First-principles data

With PBEsol, we obtain for YNiC<sub>2</sub> (Amm2) a theoretical density of 6.030 g/cc, an average nearest-neighbor distance of 1.817 Å, a lattice constant a of 3.555 Å, a lattice parameter b of 4.483 Å, a unit cell dimension c of 5.931 Å and a mean bond length between the Y site and its 14 nearest neighbours of 2.755 Å. Measurements on it find a = 3.572, b = 4.507, c = 6.032 Å (single crystal, 320 K, single-crystal X-ray diffraction, on the paper's own axes).
Calculations on MgH<sub>2</sub>TeO<sub>5</sub> (C2/c) with r2SCAN yield a volume per atom of 11.9 A^3/atom.
Calculations on Hf3ZrO8 (I-42m) (-1% uniaxial strain along [001]) with MACE-MPA-0 (machine-learned potential) yield an E<sub>strain</sub> of 0.947 meV atom⁻¹ and a uniaxial stress (tension positive) of -2.716 GPa.
With PW91, we obtain for TiTaAl<sub>6</sub> (Cmmm) (+3% biaxial strain in (001), no Poisson relaxation) a density of states within about 0.2 eV of the Fermi energy of 0.300 states/eV per atom.
With PET-OMat-S (machine-learned potential), we obtain for Ni<sub>2</sub>In<sub>3</sub> (P-3m1) (under biaxial strain of -2% in the (0001) plane) a lowest ω<sub>opt</sub>(Γ) (< 0 if imaginary) of 107.6 cm⁻¹.
Calculations on TaNbV3Mn (R3m) with MACE-MPA-0 (machine-learned potential) yield an elastic constant C<sub>44</sub> of 86.46 GPa.
Calculations on vacancy-ordered double perovskite Cs<sub>2</sub>TeCl<sub>6</sub> (under biaxial strain of +1% in the (001) plane) with r2SCAN yield a calculated direct band gap of 3.056 eV.
With PBE, we obtain for Sr2SnNbO6 (P4/mmm) a density of states within about 0.2 eV of the Fermi energy of 0.302 states/eV per atom, a Voigt–Reuss–Hill shear modulus of 73.80 GPa, a VRH-averaged elastic modulus E of 181.2 GPa, an elastic constant C<sub>11</sub> of 238.9 GPa, an elastic constant C<sub>12</sub> of 30.55 GPa and an elastic constant C<sub>13</sub> of 54.86 GPa.
With HSE06@PBE, we obtain for a 2D sheet of MoS<sub>2</sub> (in-plane strain: +1.6%, biaxial) a calculated band gap E<sub>g</sub> of 2.07 eV.
Calculations on Sr<sub>2</sub>TiMnO<sub>6</sub> (P4/mmm) (uniaxial strain ∥ [110]: +1.2%) with PBEsol (remark: not the ground state) yield an average strain perpendicular to the loading direction of -0.277 %.
Calculations on Sc<sub>2</sub>InGaN<sub>4</sub> (Pmmm) with PBE0 (remark: doubtful: the step to a band edge, which was taken from another method's bands, may not hold here) yield a calculated band gap E<sub>g</sub> of 2.23 eV.
With PET-OMat-S (machine-learned potential), we obtain for MnRhAsBi (P3m1) a formation enthalpy of -0.09 eV/atom.
Calculations on L12 AgPt3 (Pm-3m) with WC yield a density of states within about 0.2 eV of the Fermi energy of 0.937 states/eV per atom.
With PBE, we obtain for InGa<sub>3</sub>O<sub>6</sub> (R3) (+2.4% strain along [0001], no Poisson relaxation) a calculated direct band gap of 1.789 eV. Measurements on In0.5Ga1.5O3 (alloy, monoclinic beta-Ga2O3 type (dominant), C2/m) find a band gap of 4.55 eV (film).
With GW (G0W0@PBEsol), we obtain for Al<sub>3</sub>GaAs<sub>4</sub> (P-43m) (under biaxial strain of -0.75% in the (111) plane) a calculated direct band gap of 1.792 eV. In the lab, unstrained Ga0.25Al0.75As (alloy, F-43m) shows a smallest direct gap of 2.42 eV (300 K, Schottky barrier photoresponse).
Calculations on a 2D sheet of CoCl<sub>2</sub> (in-plane strain: +1.2%, biaxial) with PBE yield a magnetic moment of 1.00 Bohr magnetons per atom.
With PBE, we obtain for In<sub>7</sub>P (P-6m2) (remark: doubtful) a density of states within about 0.2 eV of the Fermi energy of 0.535 states/eV per atom.
With PBEsol, we obtain for RuCoIrPtSi<sub>8</sub> (Pmm2) (under biaxial strain of +1.2% in the (001) plane) a volume per atom of 14.6 A^3/atom.
With revTPSS, we obtain for Na2FeO3 (Cmc21) a calculated direct band gap of 0.554 eV.
Calculations on V<sub>2</sub>Te<sub>3</sub> (R-3) (under biaxial strain of +1% in the (0001) plane) with PBEsol yield a density of states within about 0.2 eV of the Fermi energy of 1.027 states/eV per atom, a spin polarization P close to the Fermi level of 86.39 % and a highest spin magnetic moment among all atomic sites of 2.037 Bohr magnetons.
With PET-OMat-S (machine-learned potential), we obtain for Ni5Zn4Si (P4/mmm) an elastic constant C<sub>44</sub> of 95.53 GPa, a Voigt-Reuss-Hill Poisson ratio ν<sub>VRH</sub> of 0.332, a longitudinal wave velocity of the polycrystalline aggregate of 5.250 km s⁻¹, a transverse elastic wave velocity in the polycrystal of 2.635 km s⁻¹ and a Debye temperature Θ<sub>D</sub> from the average sound velocity of 385.7 K.
Calculations on CoCuSnBi (P3m1) (constrained to the AuCuSnBi lattice) with rSCAN yield a magnetic moment of 0.35 Bohr magnetons per atom.
Calculations on MnPS3 (C2/m) (-1.5% uniaxial strain along [010]) with LDA yield a magnetic moment of 0.00 Bohr magnetons per atom.
Calculations on NbMoSe<sub>4</sub> (Cm) (uniaxial strain ∥ [100]: -0.75%) with r2SCAN+D3(BJ) yield a d<sub>max</sub> from Nb to its first coordination shell of 2.589 Å and an average strain perpendicular to the loading direction of 0.054 %.